Calculations on AlOs5Ti4(110) surface (No. 123) with r²SCAN yield a work function of 4.79 eV.
Calculations on TaNiO3 (No. 2) with r2SCAN+U yield a max. atomic moment of 0.96 Bohr magnetons, a saturation magnetization of 0.00 T and a FM stabilisation energy against the most favourable competing order of -3 meV per magnetic atom.
Calculations on α-VTeO4 (No. 14) with r2SCAN+U+rVV10 yield a G of 33 GPa and a Young's modulus E of 80 GPa.
Calculations on CoMn (No. 166) with r2SCAN, with independent particles yield an extinction coefficient k of the film at 193 nm of 1.89, an optical constant n of the film at a wavelength of 193 nm of 1.01 and a thickness for OD 3 at 193 nm of 60 nm.
Calculations on Ti2CN (R-3m) with r²SCAN yield a ρ_ph(300 K) along the best-conducting direction (r2SCAN) of 12.73 μΩ·cm, a resistivity anisotropy ρ_max/ρ_min (r2SCAN) of 1.06, a phonon contribution to the resistivity at 77 K (Ziman formula, r2SCAN meta-GGA) of 0.59 μΩ·cm, a phonon-limited temperature coefficient of resistivity α (r2SCAN, 300 K) of 0.498 % per K, an electron transport lifetime τ_tr at 300 K (Drude model, r2SCAN) of 9.4 fs and a ħω_p (r²SCAN) of 6.33 eV.
Calculations on double perovskite TaInSr2O6 with HSE yield a theoretical lowest direct bandgap of 6.01 eV, a theoretical band gap with SOC of 5.86 eV, a density ρ of 7.04 g cm⁻³ and a formation energy ΔE_cp relative to the most competing phases of -40 meV atom⁻¹. When it is measured, the band gap is 3.84 eV (powder, diffuse reflectance).
Calculations on AuCrSe2 (R-3m) with r²SCAN yield a bulk modulus of 70 GPa.
Calculations on Tc2CoSn3 (Cmmm) with r²SCAN yield a cell volume per atom of 19.3 Å³ per atom.
Calculations on BaBPO5 (P3221) with r2SCAN+rVV10 yield a G of 48 GPa and a Young's modulus E of 124 GPa.
Calculations on monoclinic V2O3 with r2SCAN+U, with HSE06's ε∞ yield a total (electronic + ionic) dielectric constant of 14.3.
Calculations on CaCu5 (P6/mmm) (element: Ca) with r2SCAN, harmonic yield a 1D u_rms(Ca) at 298 K (r2SCAN) of 0.101 Å.
With r²SCAN, we obtain for Mg4GeN4 (No. 2) (temperature: 300) a κ_L along c at 300 K (r2SCAN-BTE) of 13.15 W/m·K.
Calculations on AlLiSe2 (No. 33) with Boltzmann equation in the hybrid HSE06 yield a relative coherence contribution to the lattice thermal conductivity at 300 K (BTE, HSE06) of 1.21 %, a ratio of κ_L along the most conductive direction to that along the least conductive at 300 K (Boltzmann transport, HSE06) of 1.18, a HSE06-BTE phonon thermal conductivity at 300 K, minimised over all directions of 8.09 W/m·K, a phonon ⟨Γ/ω⟩ at 300 K (HSE06, BTE) of 1.31 %, a mean phonon thermal conductivity at 300 K from Boltzmann transport with the HSE06 hybrid functional of 8.73 W/m·K and an average lattice thermal conductivity at 300 K for a grain size of 20 nm (HSE06) of 2.01 W/m·K.
Calculations on pseudowollastonite-type SrSiO3 with r²SCAN yield a highest directional κ_L at 300 K (r2SCAN) of 3.72 W/m·K.
Calculations on CdSiAsP (I212121) with HSE yield a theoretical lowest direct bandgap of 1.85 eV.
Calculations on Cu3PS4 (Pmn21) with r²SCAN yield a hydrostatic piezoelectric coefficient d_h of 0.1 pC/N, an algebraically smallest principal piezoelectric strain constant under a polar-axis field of -1.06 pC/N, a maximum shear piezoelectric coefficient of 2.5 pC/N and a largest squared coupling factor of the thickness-shear mode of 0.4 %.